formula	space group	case	experiment	functional	remark	result
CuScS2	I-42d	-	-	vdW-DF	-	E_f -1.4 eV atom⁻¹
Ti2WPt3	P3m1	-	-	r2SCAN-L	doubtful: the average over energy may be far from the value at the Fermi level itself, and can even change the other way	D(E) averaged from about 0.2 eV below to about 0.2 eV above EF 0.839 states/eV per atom
NpRh2Ge2	I4/mmm	-	-	r2SCAN	-	D(E) averaged from about 0.2 eV below to about 0.2 eV above EF 0.485 states/eV per atom; near-EF spin polarization 14.62 %; largest atomic spin magnetic moment 3.862 μ_B
Mg7Sn	Fm-3m	+1% biaxial strain in the (001) plane	-	PBEsol	-	computed bandgap energy 0.0 eV
caesium hexafluorotantalate (CsTaF6)	R-3	in the TlTaF6 lattice	-	PBEsol	-	single-crystal elastic constant C11 1.62 GPa; single-crystal elastic constant C12 -0.63 GPa; single-crystal elastic constant C13 0.47 GPa; single-crystal elastic constant C33 3.48 GPa; single-crystal elastic constant C44 2.41 GPa
C14H20MnN2O10	P-1	-	-	r2SCAN+D3(BJ)	-	E_f -0.6 eV atom⁻¹
LaCo	P6_3/mmc	+1% equibiaxial strain in (0001), other strain components zero	-	PBEsol+SOC	doubtful	net magnetic moment μ 0.3 Bohr magnetons per atom
tin(II) oxide (SnO)	Pmn2_1	-1.5% biaxial strain parallel to (100)	-	HSE06+D3(BJ)	-	CBM effective mass 0.29 mₑ
PbSnO3	Fd-3m	at 6 GPa	-	HSE06	-	D(E) averaged from about 0.4 eV below to about 0.4 eV above EF 0.341 states/eV per atom
CsSrH3	Pm-3m	in the CsCaH3 lattice	-	r2SCAN	-	mean nearest-neighbour (NN) spacing 2.495 angstrom; average Sr-site bond length (6 nearest neighbors) 2.304 angstrom
ThPb	P4/mmm	-	ThPb (I41/amd): volume 29.15 Å³/atom (diffraction)	r2SCAN+SOC	-	atomic volume 30 Å³ per atom
KNaSr2Cl6	R3	-1.6% biaxial strain in the (10-10) plane	-	OFR2	doubtful	directionally averaged hole effective mass (harmonic mean) 1.732 mₑ